{"compound": "HfO2: polar orthorhombic HfO2 with 1 C and 1 La added, and 1 Hf and 2 O removed, in charge state +1, structure 6b44ff", "method": "DFT-r2SCAN", "E_rel (start = 0) [eV]": -0.87}
{"compound": "BaSc3Sb", "space_group": "I4/mmm, no. 139", "method": "r²SCAN+rVV10", "ΔHf [eV atom⁻¹]": -0.6}
{"compound": "sulvanite-type copper niobium selenide", "lab value": "band gap 2.14 eV (powder, optical absorption)", "method": "r²SCAN+rVV10", "calculated band gap [eV]": 1.5}
{"compound": "CaCo3Ru3P4", "space_group": "P-6m2, no. 187", "method": "DFT-PBEsol", "ΔHf [eV atom⁻¹]": -0.8}